DFT results

Q: What does HSE06 give for MnPS3 (space group C2/m) (on the r2SCAN+rVV10 structure)?
A: The calculated direct band gap is 3.00 eV.
As measured, it has a band gap of 3.0 eV (monoclinic).

Task: estimate the SCAN result for weissbergite (TlSbS₂) (space group P1̄, No. 2).
Answer: a-axis length 6.198 Å, length of lattice vector b 6.429 Å, c-axis length 11.853 Å, interaxial angle alpha 101.50 °, lattice angle β 97.21 ° and unit-cell parameter γ 104.15 °
Measurements on it find a = 6.123, b = 6.293, c = 11.838 Å (on the paper's own axes).

Q: What does r2SCAN+D3 give for 1T-SnSe₂ (space group P3̄m1, No. 164)?
A: The mean atomic volume is 26.3 Å³/atom.
Experiment gives SnSe2 (P-3m1) a volume of 25.74 Å³/atom (diffraction).

Task: estimate the r2SCAN+D3 result for FeSi-type OsSi (space group P2₁3, No. 198).
Answer: formation energy per atom -0.42 eV per atom
Experimentally, OsSi (P213) has a formation enthalpy of -65.2 kJ/mol, or -0.338 eV/atom (298 K).

Task: estimate the B3LYP result for rutile-type FeF₂.
Answer: Fe spin moment 3.44 μB
Experimentally, it has an ordered moment of 4 μB (for Fe, 23 K).

Task: estimate the HSEsol result for delta-CsPbI₃ (space group Pnma, No. 62).
Answer: calculated direct band gap 3.16 eV

Task: estimate the r2SCAN+rVV10, corrected for spin-orbit coupling result for CoSb3 (space group Im-3).
Answer: formation energy per atom -0.15 eV per atom
Measurements on it find a formation enthalpy of -67 kJ/mol, or -0.174 eV/atom (skutterudite).

Task: estimate the r²SCAN result for tetragonal CsAuBr₃ perovskite.
Answer: E_coh 2.66 eV per atom

Task: estimate the PBE+D3 result for K₂SO₄ (space group Pnma, No. 62).
Answer: highest phonon frequency as q → 0 including the nonanalytic term 1148 1/cm

Q: What does PET-MAD (a learned potential that was trained on r2SCAN), at its own relaxed structure and not DFT's give for A15 Mo₃Ga (space group Pm3̄n, No. 223)?
A: The formation energy per atom is -0.18 eV per atom.
As measured, it has a formation enthalpy of -66.4 kJ/mol (powder, high-temperature direct synthesis calorimetry).

Q: What does RPBE give for full-Heusler Ru₂TiSn?
A: The a-axis length is 6.333 Å.

Q: What does HSE06 give for stibiocolumbite (NbSbO₄)?
A: The ε∞ is 5.06.

Task: estimate the LDA result for bcc Cr.
Answer: C33 571 GPa, C44 105 GPa and C66 105 GPa
As measured, Cr (Im-3m) has a C44 of 99 GPa (bcc, 298 K).

Q: What does r2SCAN+D4 give for NaCl-type YbSe?
A: The shear modulus (isotropic average) is 45.2 GPa, the isotropic Young's modulus is 108 GPa, the Poisson's ratio (polycrystalline average) is 0.190, the C11 is 154 GPa, the C12 is 9.9 GPa and the C13 is 9.9 GPa.

Task: estimate the RPBE result for β-HfB₂O₅.
Answer: C33 401 GPa, C44 138 GPa and C66 108 GPa

Task: estimate the HSE06 result for EuCdGeSe₄ (space group Ama2, No. 40).
Answer: mean atomic volume 28.1 Å³/atom

Q: What does revPBE+D3 give for rutile SnO2 (space group P42/mnm)?
A: The C33 is 383 GPa, the C44 is 87.4 GPa and the C66 is 190 GPa.
Measurements on SnO2 (P42/mnm) find a C33 of 449.6 GPa (single crystal), a C44 of 103 GPa (single crystal, ultrasonic pulse superposition) and a C66 of 207.4 GPa (cassiterite (rutile structure), 298 K).

Task: estimate the r2SCAN+rVV10 result for Zr₂SnC MAX phase.
Answer: mean atomic volume 17.9 Å³/atom

Task: estimate the B3LYP result for CdSiP2 (space group I-42d).
Answer: Debye temp. 401 K
When CdSiP2 (I-42d) is measured, the Debye temperature is 282 K (chalcopyrite).

Task: estimate the r2SCAN+D4 result for Sr-åkermanite (Sr₂MgSi₂O₇).
Answer: formation energy per atom -3.28 eV per atom
Experiment gives it a formation enthalpy of -921.74 kcal/mol, or -3.3309 eV/atom (298 K).

Task: estimate the PBEsol result for CdCr₂S₄ thiospinel.
Answer: mean atomic volume 18.7 Å³/atom
In the lab, it shows a volume of 19.05 Å³/atom (diffraction).

Task: estimate the HSE06+D3 result for HoPO₄ (space group I4₁/amd, No. 141) (remark: without LO-TO splitting).
Answer: top zone-centre optical mode 1096 1/cm
Experimentally, HoPO4 (I41/amd) has a highest zone-centre phonon of 1057 cm⁻¹ (Raman).

Q: What does rev-vdW-DF2 give for KV₄O₁₀ (space group Cmcm, No. 63)?
A: The V spin moment is 0.19 μB.

Task: estimate the HSE06 result for Y3Fe5O12 (space group Ia-3d).
Answer: Fe spin moment 4.02 μB
Measurements on Y3Fe5O12 (Ia-3d) find an ordered moment of 3.75 μB (garnet, for Fe, octahedral (a) site, polarized neutron diffraction).

Q: What does HSE06 give for half-Heusler DyNiSb (remark: 4f levels left out)?
A: The calculated VBM–CBM gap is 0.45 eV.
In experiments on it, the band gap is 0.13 eV (quoted experiment).

Q: What does HSE06+D3 give for c-BAs (remark: without LO-TO splitting)?
A: The top zone-centre optical mode is 739 1/cm.
Experiment gives it a highest zone-centre phonon of 698 cm⁻¹ (zinc blende, single crystal, 294 K, Raman spectroscopy).

Task: estimate the CAM-B3LYP result for In₂BP₃O₁₂ (space group P6₃/m, No. 176) (at the r2SCAN geometry).
Answer: calculated VBM–CBM gap 9.31 eV

Task: estimate the MS2 result for kyawthuite (BiSbO₄).
Answer: formation energy per atom -1.41 eV per atom

Q: What does optB88-vdW give for FeB-type MnB (space group Pnma)?
A: The mean atomic volume is 8.4 Å³/atom.
In the lab, it shows a volume of 8.59 Å³/atom (300 K, diffraction).

Q: What does PBE+D3 give for spinel CuV₂S₄?
A: The mean atomic volume is 16.3 Å³/atom.

Q: What does BEEF-vdW give for hcp Tm (space group P63/mmc)?
A: The mean atomic volume is 30.2 Å³/atom.
In experiments on it, the volume is 30.27 Å³/atom (diffraction).

Q: What does r²SCAN give for barite-type BaCrO₄?
A: The a-axis length is 9.109 Å.
In the lab, it shows a = 9.117, b = 5.526, c = 7.335 Å (powder X-ray diffraction at ambient conditions, on the paper's own axes).